DFT results

ZnPbSeTe (P3m1, No. 156), ultrathin sheet, 3-layer | r2SCAN+rVV10 (remark: doubtful) | EA 4.59 eV
La2W2O9 (P-1), Na substituting for La (site 1 of 2), 1 in 4 | SCAN+rVV10 | total spin moment per cell 0.000 μB
(0001)-oriented NiFe₃ surface (R-3m, No. 166), slab thickness = 4.8 Å | PET-OMat-S (machine-learned potential) | surface formation energy 2.50 J/m^2
alpha-MoB2 (P6/mmm), (11-20) surface, 6.0 Å film | DFT-LDA | work function Φ 5.74 eV
Zr3Se4Te2 (C2/m), sheet, 1 layer | MS1 (remark: doubtful: it includes the strain energy of another functional's geometry) | ΔHf -1.25 eV per atom
(10-11)-oriented Ni₆W₇ surface (R-3m, No. 166), slab thickness = 8.1 Å | GGA-PBEsol | surface formation energy 3.31 J/m^2
Nb2Mo6CN7 (P3m1), Bi substituting for Mo (site 2 of 6), 16.7% Bi | AM05 | electronic density of states near the Fermi level (within about 0.4 eV) 0.344 states/eV per atom
(001)-oriented AgAsS surface (Pnma, No. 62), slab thickness = 5.9 Å | HSE (remark: doubtful: it includes the strain energy of another functional's geometry) | surface formation energy 0.77 J/m^2
(10-11)-oriented Pt₂B surface (P6₃/mmc, No. 194), slab thickness = 4.9 Å | GGA-PBEsol | surface formation energy 1.38 J/m^2
ordered PtS₀.₂₅SeTe₀.₇₅ (Pm, No. 6), ultrathin sheet, 2-layer | HISS (remark: doubtful) | work function Φ 4.34 eV
Hf3Zr3TiN8 (R-3m), neutral Zr-on-Hf antisite, 30-atom cell | r²SCAN | electronic density of states near the Fermi level (within about 0.4 eV) 0.234 states/eV per atom
Cd3Hg2STe4 (P1) | r²SCAN | hole effective mass (harmonic mean over directions) 0.106 m_0
(100)-oriented Sn₂SrRb₂Se₄ surface (C2/m, No. 12), slab thickness = 7.9 Å | LAK | EA 2.97 eV
AlPt₂ (Pnma, No. 62) | DFT-LDA (remark: doubtful: it includes the strain energy of another functional's geometry) | ΔHf -0.88 eV per atom [measured: AlPt2 (Pmma): formation enthalpy -264 kJ/mol (quoted from the de Boer 1988 and Pretorius 1991 compilations)]
Al₂Ga₃InP₆ (C2, No. 5), neutral phosphorus interstitial (Pᵢ), 36-atom host supercell | DD-PBE0 | calculated energy separation between the highest filled and lowest empty states 0.632 eV | total spin moment per cell 1 μB | maximum spin magnetic moment on a single atom 0.178 μB
Mn3Fe6Pt2Pd (Pmm2) | PBEsol+DMFT | largest persistent d-electron local moment in the paramagnet 3.786 μB | maximum short-time (τ = 0) d-shell moment 3.901 μB